Simulation summary

crystal	symmetry	system	method	remark	calculated Eg [eV]	measured
tetragonal Fe2WCSn	#123	-	DFT (LDA)	-	0.0	-
Hg3Zn4Te7	Cm	-	hybrid DFT (HSE06)	-	1.1	-
Ba3Sc2Cr2As2O5	I4/mmm	-3% biaxial strain in the (100) plane	DFT (PBEsol)	-	0.0	-
orthorhombic Sc4Ir3Pd	#65	-	TASK	-	0.0	-
tetragonal AlGeTaO6	#102	-	OFR2	-	2.1	-
rhombohedral TaV2MoO6	#146	-	hybrid DFT (HSE06)	doubtful	0.0	-
orthorhombic K2PdBr3Cl	#38	-	hybrid DFT (HSE06)	-	2.7	-
monoclinic C2N4O4Te3	#15	+3% uniaxial strain along [100], other dimensions held	HSE06+D3	-	1.3	-
triclinic Zn3P2O8	#2	-2.25% uniaxial strain along [010]	evGW0@PBEsol	doubtful: the pseudopotential, basis or grid may have caused an error	6.2	-
tetragonal RuRhNi2Cu8	#139	-	hybrid DFT (HSE06)	-	0.0	-
tetragonal TiNbGa2As2	#99	on the lattice of TiNbSi2As2	DFT (PBEsol)	-	0.0	-
In2GaAl2As5	I-4m2	on the lattice of In2GaAl2Sb5	optB88-vdW	-	0.0	-
tetragonal Al2Se3	#109	-	evGW0@r²SCAN	-	4.2	Al2Se3 (wurtzite, P63mc): band gap = 3.1 eV (298 K)
ilmenite ZnSnO3	-	-1% uniaxial strain along [0001]	r²SCAN0	-	4.5	unstrained ZnSnO3 (R-3): band gap = 3.7 eV (powder, optical absorption)
GeSiCSn	I212121	-1% uniaxial strain along [010]	DFT (PBEsol)	-	0.3	-
monoclinic CaIn2SiO6	#9	at 6 GPa	hybrid DFT (HSE06)	-	3.9	-
AuGe4GaSb4	P2	at 3 GPa	HSE03	-	0.0	-
Zr2Sn	P63/mmc	-	DFT (PBEsol)	-	0.0	-
tetragonal Ti2Ag	#139	-	r²SCAN+D3(BJ)	-	0.0	-
Ba3ZrTi2O9	Amm2	+0.5% biaxial strain in the (001) plane	DFT (PBEsol)	-	2.0	-
monoclinic B2S2O9	#5	+1.5% biaxial strain in the (001) plane	mTASK	-	10.1	-
tetragonal Co3Pd2	#123	-	r²SCAN+rVV10	-	0.0	-
orthorhombic CsAuHgSe2	#67	on the lattice of CsAuHgS2	evGW@r²SCAN	-	2.5	-
tetragonal ScTiPd6	#123	+2% biaxial strain in the (001) plane, other dimensions held	OFR2	-	0.0	-
rhombohedral BaMg2As2O8	#148	-	revM06	-	7.8	-
Mo8Cr	I4/mmm	+1% biaxial strain in the (001) plane	DFT (PBEsol)	-	0.0	-
trigonal NaSrLaBr6	#143	-	optB88-vdW	-	3.0	-
monoclinic FrNa2LiCu2P2	#12	at 2 GPa	B3PW91	doubtful	1.5	-
tetragonal Y2Hg2In	#127	-3% biaxial strain in the (100) plane	MS-B86bl	-	0.0	-
antifluorite Mg2C	-	-1% uniaxial strain along [111]	GLLB-SC	-	1.9	-
tetragonal CoPd4Zn	#123	at 3 GPa	PBEsol+DMFT	-	0.0	-
monoclinic In6S7	#11	+1.5% biaxial strain in the (001) plane, other dimensions held	BEEF-vdW	-	0.5	unstrained In6S7 (P21/m): band gap = 0.75 eV (intrinsic dark conductivity)